First-principles data

Ti2W (I4/mmm) / DFT (LDA) / computed band gap 0.0 eV
ZrTiZn10 (C2/m) / hybrid DFT (HSE06) / computed band gap 0.0 eV
Cd5PbS4Te2 (P1) / PBEsol+D3(BJ) / computed band gap 1.7 eV
SiSe2F5 (C2/m), +1.5% shear strain between [100] and [010] / r2SCAN+D3(BJ) / computed band gap 0.0 eV
InN5Sc2Y2 (Immm) / hybrid DFT (HSE06) / computed band gap 1.6 eV
Al3BN3P (P3m1), on the lattice of Ga3BN3P / hybrid DFT (HSE06) / computed band gap 2.0 eV
CGa2Mo2 (P63/mmc) / MN12-SX / computed band gap 0.0 eV; vs observed: band gap = 0 eV (metallic, no gap)
ordered In0.25Ga0.75As0.5Sb0.25P0.25 (Pm) / HISS / computed band gap 0.6 eV
NbV3C4 (Pmmm) / hybrid DFT (HSE06) / computed band gap 0.0 eV
FeNb2PtSn2 (I-42d), +3% biaxial strain in the (100) plane, other dimensions held / r2SCANh / computed band gap 1.1 eV
Cl4HgTi2 (C2/m), at 1.5 GPa / HSE06+D3(BJ) / computed band gap 0.5 eV
Au2La3Zn (P4/mmm) / DFT (r2SCAN) / computed band gap 0.0 eV
MgCdSc8Zr2 (I4/mmm), -0.8% biaxial strain in the (110) plane / r2SCAN+D3(BJ) / computed band gap 0.0 eV
CoPtF6 (R-3), at 3 GPa / hybrid DFT (HSE06) / computed band gap 3.7 eV
CsHHfF6 (P1) / HSE12 / computed band gap 9.6 eV
AgCaIr (Imma) / DFT (LDA) / computed band gap 0.0 eV
CoCu5 (P4/mmm), +1.5% uniaxial strain along [001] / PBEsol+DMFT / computed band gap 0.0 eV
AsGaPTl (R3m), on the lattice of InGaPAs / DFT (PBEsol) / computed band gap 0.0 eV
Cu2HgSSnTe3 (Cm), at 1.5 GPa / HSEsol (remark: doubtful) / computed band gap 0.5 eV
Na3SbS4 (sodium thioantimonate) (P-43m) / LAK / computed band gap 2.1 eV
hexagonal barium bromide, +3% uniaxial strain along [1-100] / rSCAN / computed band gap 4.2 eV
BiK2O6Ta (Fm-3m) / DFT (LDA) / computed band gap 0.3 eV
F6HfSr (R-3m) / r2SCAN+D3(BJ)-ATM / computed band gap 7.6 eV
TiAgCuSn (F-43m) / DFT (r2SCAN) / computed band gap 0.0 eV
AgCuSc2Se4 (I-42m), +1.5% uniaxial strain along [001], other dimensions held / HISS+SOC / computed band gap 2.7 eV
KRbLaYTe4 (P2/m), -0.8% biaxial strain in the (001) plane / DFT (PBEsol) / computed band gap 1.3 eV
Cu3Sn4 (C2/m), +1.12% shear strain between [100] and [010] / HSE12 / computed band gap 0.0 eV
As3B4N (P-43m) / hybrid DFT (HSE06) / computed band gap 0.9 eV
RuAl (Pm) / hybrid DFT (HSE06) / computed band gap 0.0 eV; vs observed: RuAl (Pm-3m): band gap = 0 eV (metallic, no gap)
ordered Mg0.25Cd0.75S0.75Te0.25 (Pmn21) / DFT (r2SCAN) / computed band gap 1.9 eV
Ir5Ta (Cmmm), +0.75% biaxial strain in the (001) plane / hybrid DFT (HSE06) / computed band gap 0.0 eV
Al4As4CdS (R3m), +1.5% biaxial strain in the (0001) plane, other dimensions held / DFT (r2SCAN) / computed band gap 1.9 eV